DFT results

## rhombohedral manganese chromium aluminum selenide (Mn$_2$Cr$_3$AlSe$_8$) (No. 166), $\mathrm{Mn_{Cr}}^{×}$, 28-atom cell, from the pure elements
r2SCAN results
E$_f$: 0.41 eV

## trigonal indium gallium aluminum phosphide (In$_2$GaAl$_3$P$_6$) (No. 156), $\mathrm{Va_{Al}}^{×}$ (site 2 of 3), 36-atom cell
revTPSS results
remark: doubtful: the moment doesn't fit the electron count, so bands are partly filled on this k-mesh
net magnetic moment of the simulation cell (spin only): 1.75 Bohr magnetons
maximum local spin moment: 0.225 Bohr magnetons

## tetragonal W$_4$Os$_8$Ga$_3$Sn intermetallic (No. 139)
PET-OMAD-S (machine-learned potential) results
G$_{VRH}$: 91.68 GPa
VRH Young's modulus: 247.6 GPa
maximum phonon frequency at Γ (simulation cell): 242.9 cm^-1
isotropic Poisson ratio (VRH): 0.350
polycrystalline longitudinal sound velocity: 4.662 km s⁻¹
polycrystalline transverse sound velocity: 2.237 km s⁻¹

## orthorhombic yttrium platinum selenide (Y$_7$Pt$_2$Se$_2$) (No. 44)
r2SCAN results
E$_f$: -1.30 eV/atom

## tetragonal niobium selenide (Nb$_5$Se$_4$) (No. 87), $\mathrm{Pt_{Nb}}$ (12-fold site), 6.67% Pt
r2SCAN results
length of lattice vector a: 10.00 Å
c: 3.386 Å
average bond length at the dopant site (12 nearest neighbors): 2.908 Å
volumetric strain based on volume per atom: -0.744 %

## tetragonal yttrium zinc antimonide (Y$_2$ZnSb$_4$) (No. 115), $\mathrm{Zn_{Sb}}^{×}$ (site 2 of 3), 28-atom cell, from the pure elements
PET-OMAD-S (machine-learned potential) results
E$_f$: 0.57 eV

## damiaoite (PtIn$_2$), $\mathrm{Rh_{In}}$, 1 in 16
rev-vdW-DF2 results
remark: doubtful
near-Fermi-level density of states (DOS, window half-width ≈ 0.4 eV): 0.379 states/eV per atom

## tetragonal strontium chromium fluoride (SrCrF$_4$) (No. 140), $\mathrm{O_{F}}$, 1 in 16
HSE06 results
length of lattice vector a: 5.666 Å
c: 10.89 Å
avg. dopant–NN distance: 1.851 Å
volumetric strain based on volume per atom: -2.040 %

## PbRuTeO6 (P312)
MACE-MPA-0 (machine-learned potential) results
incompressibility: 79 GPa

## rhombohedral indium gallium aluminum phosphide (InGa$_3$Al$_3$P$_7$) (No. 160), $\mathrm{Va_{P}}^{×}$ (site 3 of 7), 42-atom cell
r2SCAN results
avg. 1NN radial relaxation around the defect (+ outward, − inward): -0.169 Å
maximum atomic displacement in the host lattice: 0.496 Å

## Cd8SSeTe6 (Cm, No. 8), neutral Te-site vacancy (site 5 of 6), relative to the pure elements, supercell of 32 atoms
HSE06 results
remark: doubtful: it includes the strain energy of another functional's geometry
E$_f$: 2.88 eV

## monoclinic calcium cobalt oxide (Ca$_2$Co$_3$O$_8$) (No. 12), $\mathrm{F_{O}}$ (site 1 of 3), 1 in 16
BEEF-vdW results
near-Fermi-level density of states (DOS, window half-width ≈ 0.4 eV): 0.442 states/eV per atom
spin polarization around the Fermi energy: -62.89 %
net magnetic moment of the simulation cell (spin only): 5 Bohr magnetons
maximum local spin moment: 0.659 Bohr magnetons

## orthorhombic calcium nickel indium antimonide (Ca$_2$Ni$_4$InSb$_3$) (No. 21), $\mathrm{Ba_{Ca}}$, 1 in 6
r2SCAN results
energy of substitution: 0.24 eV

## trigonal Mg$_3$Y$_3$Pt$_2$Al intermetallic (No. 157), $\mathrm{Hf_{Y}}$, 1 in 9
HISS results
near-Fermi-level density of states (DOS, window half-width ≈ 0.4 eV): 0.523 states/eV per atom

## rhombohedral MgYPd$_4$Sn$_2$ intermetallic (No. 166), (11$\bar{2}$0) slab, 6.9 Å film
r2SCAN results
⟨d$_{NN}$⟩: 2.755 Å
height difference between the highest and lowest nuclei in the film: 4.943 Å
smallest interatomic separation: 2.636 Å

## tetragonal CaYRh$_2$ intermetallic (No. 123), (110) slab, 4.8 Å film
PET-OMat-S (machine-learned potential) results
E$_{surf}$: 0.95 J m⁻²

## orthorhombic Cd$_5$S$_3$Te$_2$ (No. 44)
WC results
remark: doubtful: the gap is so narrow that the bands may be crossed or inverted
theoretical energy band gap: 0.11 eV
experimental value: CdS0.6Te0.4 (alloy): optical gap 1.54 eV (film, direct allowed transition, Tauc plot)

## trigonal SrH$_{12}$O$_6$Cl$_2$ (No. 150)
r2SCAN+D3(BJ) results
theoretical largest energy gap near the Fermi level: 5.618 eV
theoretical gap between the highest occupied and lowest unoccupied levels: 5.618 eV

## monoclinic francium cadmium iodide (FrCdI$_3$) (No. 12), (001) slab, 18.2 Å film
r2SCAN+D3(BJ)-ATM results
ionisation energy: 6.02 eV

## trigonal Ti$_2$NbRu$_6$Al$_3$ intermetallic (No. 164), (10$\bar{1}$0) slab, 3.7 Å film
r2SCAN results
⟨d$_{NN}$⟩: 2.444 Å
height difference between the highest and lowest nuclei in the film: 2.542 Å
smallest interatomic separation: 2.224 Å

## orthorhombic calcium indium nitride (Ca$_3$InN$_3$) (No. 63)
PBEsol results
remark: without LO-TO splitting
maximum zone-center phonon frequency (no LO-TO splitting): 580 cm^-1

## orthorhombic K$_4$Re$_2$OCl$_{10}$ (No. 69), $\mathrm{Tc_{Re}}$, 1 in 4
r2SCAN results
remark: not the ground state; doubtful: the cells may be in different spin or electronic states, so their differences needn't come from the stated change
net magnetic moment of the simulation cell (spin only): 2 Bohr magnetons
maximum local spin moment: 1.556 Bohr magnetons

## orthorhombic cobalt nickel indium antimonide (CoNiInSb) (No. 51)
AM05 results
remark: doubtful: it includes the strain energy of another functional's geometry
E$_f$: -0.08 eV/atom

## triclinic hafnium titanium carbide (Hf$_5$Ti$_2$C$_7$) (No. 2), $\mathrm{C_{i}}^{×}$, 42-atom cell, from the pure elements
PET-MAD-S 1.6 (machine-learned potential) results
E$_f$: 2.25 eV

## monoclinic Ca$_5$Au$_2$ intermetallic (No. 15), (001) slab, 11.4 Å film
r2SCAN+D3(BJ)-ATM results
E$_{surf}$: 0.77 J m⁻²

## trigonal Pt$_5$Se$_8$Te$_2$ (No. 156)
HSEsol results
near-Fermi-level density of states (DOS, window half-width ≈ 0.4 eV): 0.217 states/eV per atom

## tetragonal LaCu$_2$BiO$_2$Se$_2$ (No. 99), $\mathrm{Cl_{Se}}$ (site 2 of 2), 1 in 8
HSE06 results
theoretical largest energy gap near the Fermi level: 0.583 eV
theoretical gap between the highest occupied and lowest unoccupied levels: 0.000 eV

## chalcopyrite CuAlSe$_2$, $\mathrm{Sb_{Se}}$, 1 in 16
HSE06 results
theoretical largest energy gap near the Fermi level: 1.561 eV
theoretical gap between the highest occupied and lowest unoccupied levels: 0.000 eV
experimental value: undoped CuAlSe2 (I-42d): band gap 2.67 eV (295 K)

## hexagonal LaIr$_2$Al$_3$ intermetallic (No. 191), $\mathrm{Y_{La}}$, 1 in 6
HSEsol results
near-Fermi-level density of states (DOS, window half-width ≈ 0.4 eV): 0.351 states/eV per atom

## rhombohedral Pd$_3$NiGa$_4$ intermetallic (No. 146)
HSE06 results
near-Fermi-level density of states (DOS, window half-width ≈ 0.4 eV): 0.250 states/eV per atom

## monoclinic Sr$_2$CdTeO$_6$ (No. 12)
PBEsol results
θ$_D$^el: 333.4 K

## tetragonal V$_4$Ru$_3$Co intermetallic (No. 123), (110) slab, 10.5 Å film
r2SCAN results
remark: doubtful
near-Fermi-level density of states (DOS, window half-width ≈ 0.2 eV): 0.857 states/eV per atom
spin polarization around the Fermi energy: 6.26 %
maximum local spin moment: 1.627 Bohr magnetons